Calculations on 2H-WSe2 (+6.75% shear strain between [1-100] and [11-20]) with HSE06+D3 yield a theoretical E_gap of 1.52 eV. Experiment gives unstrained WSe2 (2H, P63/mmc) a band gap of 1.2 eV.

With r²SCAN+SOC, we obtain for Bi2Te2Se (space group Immm) a theoretical E_gap of 0.00 eV. Experiment gives Bi2Te2Se (kawazulite, rhombohedral tetradymite-type, R-3m) a band gap of 0.3 eV (single crystal, 295 K, infrared reflectance with Kramers-Kronig analysis).

With PBEsol, we obtain for WO2 (space group Fm-3m) (-1% biaxial strain in the (001) plane) a theoretical E_gap of 0.00 eV.

With PBEsol, we obtain for Ag2Se (space group P-3m1) a theoretical E_gap of 0.00 eV. Experiment gives Ag2Se (P212121) a band gap of 0.08 eV (293 K).

Calculations on In2MgSe3S (space group P1) with r²SCAN+D3(BJ) yield a theoretical E_gap of 1.97 eV.

Calculations on PtPd2 (space group Cmcm) (-1.5% uniaxial strain along [001]) with LDA (VWN) yield a theoretical E_gap of 0.00 eV.

With HSE06, we obtain for AlBN2 (space group Pmc21) (+0.5% biaxial strain in the (001) plane) a theoretical E_gap of 5.46 eV.

With HSE06, we obtain for Pt3Co (space group Pm-3m) (+2.4% shear strain between [110] and [001]) a theoretical E_gap of 0.00 eV.

With rev-vdW-DF2, we obtain for Li2SrS2 (space group P-3m1) a theoretical E_gap of 3.19 eV.

With LDA, we obtain for AuNiCo4 (space group P4/mmm) a theoretical E_gap of 0.00 eV.

With HSE06, we obtain for Fe2CaS4 (space group I4/m) a theoretical E_gap of 2.58 eV.

With HISS, we obtain for SnGaMn (space group I4mm) (+1.5% biaxial strain in the (001) plane, other dimensions held) a theoretical E_gap of 0.00 eV.

With rVV10, we obtain for TiAg2Cs2S4 (space group C222) a theoretical E_gap of 1.55 eV. In the lab, TiAg2Cs2S4 (P42/mcm) shows an optical gap of 2.44 eV (at an unstated temperature, from optical measurements).

Calculations on PbMgCs2Se2S2 (space group C2) with HSE06 yield a theoretical E_gap of 2.31 eV.

Calculations on Pt2Mo-type VNi2 (space group Immm) (-0.8% biaxial strain in the (010) plane) with AM05 yield a theoretical E_gap of 0.00 eV.

With PBEsol, we obtain for ordered Mg0.25Hg0.75Te (space group Amm2) a theoretical E_gap of 0.00 eV.

With PBEsol0, we obtain for HfSeH2 (space group R3m) a theoretical E_gap of 1.66 eV.

With HSE06, we obtain for Al4In3P4As3 (space group R3m) (at 2 GPa) a theoretical E_gap of 1.47 eV.

Calculations on Mg3CdSeTe3 (space group P3m1) with DSH yield a theoretical E_gap of 2.77 eV.

Calculations on HfTi2Te6 (space group P-31m) with vdW-DF3-opt1 yield a theoretical E_gap of 0.00 eV.

Calculations on AlFe3Si2 (space group P4/mmm) with HISS yield a theoretical E_gap of 0.00 eV.

Calculations on CoFe3Ce2P4 (space group C222) with HSE06 yield a theoretical E_gap of 0.00 eV.

With DD-RSH-CAM, we obtain for NbHfLuO6 (space group P-31c) a theoretical E_gap of 6.35 eV.

With HSEsol, we obtain for BiYSc6O12 (space group R-3) a theoretical E_gap of 3.91 eV.

With r2SCAN, we obtain for In2Zr3Si (space group P4/mmm) a theoretical E_gap of 0.00 eV.

Calculations on WTi5N3 (space group P3m1) with HSE06 yield a theoretical E_gap of 0.00 eV.

With r²SCAN+D3(BJ), we obtain for CuF3 (space group C2/m) (-2.4% biaxial strain in the (001) plane) a theoretical E_gap of 1.73 eV.

Calculations on YLu2F3Br6 (space group C2/m) with M06-SX yield a theoretical E_gap of 5.30 eV.

Calculations on Sn2In7 (space group P-31m) (+1.6% biaxial strain in the (11-20) plane, other dimensions held) with HSE06 yield a theoretical E_gap of 0.00 eV.

With HSE06, we obtain for InBiO3 (space group Pnma) a theoretical E_gap of 3.65 eV.

With DD-r²SCANH, we obtain for TiLi2F6 (space group P-31m) (+3.38% shear strain between [0001] and [1-100]) a theoretical E_gap of 9.91 eV.

Calculations on AlY2Mg (space group Immm) with HSE06 yield a theoretical E_gap of 0.00 eV.